DFT results

Formula	Symmetry	System	Method	Remark	ΔHf [eV per atom]	experimental value
SnCdSSe	R3m	-	GGA-PBE	-	-0.44	-
Pb₂NbRuO₆	P4/mmm	-	optB86b-vdW	doubtful: it includes the strain energy of another functional's geometry	-1.74	-
gamma-Si₃N₄	-	-	GGA-PBEsol	-	-1.18	formation enthalpy = -776 kJ/mol (powder, oxide melt drop solution calorimetry)
Co₂₂B₆Sb	Fm-3m	-	GGA-PBE	-	-0.10	-
In₄Ga₂N₃As₃	Cm	-	PBE+D3(BJ)	-	0.04	-
BaCaAu2Si2	Pmm2	-	SCAN	doubtful: it includes the strain energy of another functional's geometry	-0.73	-
ordered Si₀.₅Ge₀.₅	P-6m2	-	LDA	-	0.02	-
Ag₂In₂Sn	Cm	-	GGA-PBEsol	-	0.03	-
LaCoPdSi₂	I-4m2	-	GGA-PBE	doubtful: it includes the strain energy of another functional's geometry	-0.74	-
InGaAl₂NAs₃	Amm2	-	MACE-MPA-0 (machine-learned potential)	-	-0.25	-
ScAlO₃	R3	R3 ordered phase, 50% dissimilar pairs	PBE+D2	doubtful: it includes the strain energy of another functional's geometry	-3.27	-
rock-salt YN	Fm-3m	-	LDA	-	-2.09	formation enthalpy = -1.55 eV/atom (fcc, 298 K)